First-principles data

According to PBEsol, orthorhombic MoFe (space group Cmme, no. 67) has a net spin moment of 1.05 μB/atom.
At the r²SCAN level, monoclinic Mn4PdO5 (space group P2/m, no. 10) shows a net spin moment of 0.00 μB/atom.
According to PBE, a two-dimensional structure of chromium silicon tritelluride (+1% biaxial strain in its plane) has a net spin moment of 0.60 μB/atom.
Measurements on Co0.5Mn0.5B (alloy, Pnma) find a saturation moment per atom of 0.4245 μB (VSM). At the PBE level, orthorhombic MnCoB2 (space group Pmn21, no. 31) shows a net spin moment of 0.50 μB/atom.
According to PBE, rhombohedral SbFeO3 (space group R3m, no. 160) (+1.5% uniaxial strain along [0001]) has a net spin moment of 0.00 μB/atom.
According to PBE, trigonal Fe5CoTe6 (space group P-3m1, no. 164) has a net spin moment of 0.87 μB/atom.
According to r²SCAN, MgFeCr4O8 (space group Imm2) has a net spin moment of 0.29 μB/atom.
According to PBE, tetragonal Sr2NiTeO6 (space group I4/m, no. 87) (+1% uniaxial strain along [001]) (remark: not the ground state) has a net spin moment of 0.20 μB/atom.
According to AM05, orthorhombic Rb2MnSe2 (space group Ibam, no. 72) (-1.2% biaxial strain in the (100) plane) has a net spin moment of 1.00 μB/atom.
At the LDA level, rhombohedral AgVTe2 (space group R-3m, no. 166) (on the lattice of AgSbTe2) shows a net spin moment of 0.53 μB/atom.
At the PBE level, orthorhombic MnTa (space group Pmmn, no. 59) (remark: not the ground state; doubtful) shows a net spin moment of 1.22 μB/atom.
According to PBE, tetragonal LuCo2P2 (space group I4/mmm, no. 139) has a net spin moment of 0.00 μB/atom.
At the rev-vdW-DF2 level, GeMnO3 (space group R-3) (on the lattice of GeTiO3) shows a net spin moment of 0.60 μB/atom.
According to PBEsol, cubic La2MnVO6 (space group Fm-3m, no. 225) (remark: not the ground state; doubtful) has a net spin moment of 0.21 μB/atom.
According to rev-vdW-DF2, trigonal SnReSe4 (space group P-3m1, no. 164) has a net spin moment of 0.15 μB/atom.
At the PBEsol level, orthorhombic VTa2NbS8 (space group Pmmm, no. 47) shows a net spin moment of 0.08 μB/atom.
According to PBEsol, orthorhombic VNbO4 (space group Cmmm, no. 65) has a net spin moment of 0.30 μB/atom.
According to LDA, tetragonal Ti2Ta2Ru5Ni (space group P4mm, no. 99) has a net spin moment of 0.00 μB/atom.
At the PBEsol level, tetragonal ThCo2Ge2 (space group P4/nmm, no. 129) (spins ferromagnetic) (remark: doubtful) shows a net spin moment of 0.05 μB/atom.
At the PBEsol level, tetragonal Mn3AgN (space group P-4m2, no. 115) (+2% biaxial strain in the (001) plane) shows a net spin moment of 0.00 μB/atom.
Experimentally, Fe0.25Pt0.75 (alloy, Fm-3m) has a saturation moment per atom of 0.94 μB (4.2 K, magnetization). At the LDA (VWN) level, L12 Pt3Fe (space group Pm-3m, no. 221) (remark: not the ground state) shows a net spin moment of 1.06 μB/atom.
At the RPBE level, MnCoTe2 (space group P-3m1) shows a net spin moment of 1.47 μB/atom.
According to revPBE, cubic TiNbCo4 (space group F-43m, no. 216) (remark: doubtful: the cell isn't fully relaxed) has a net spin moment of 0.28 μB/atom.
According to PBE, Mn4CoB2Si (space group I4/mcm) has a net spin moment of 1.21 μB/atom.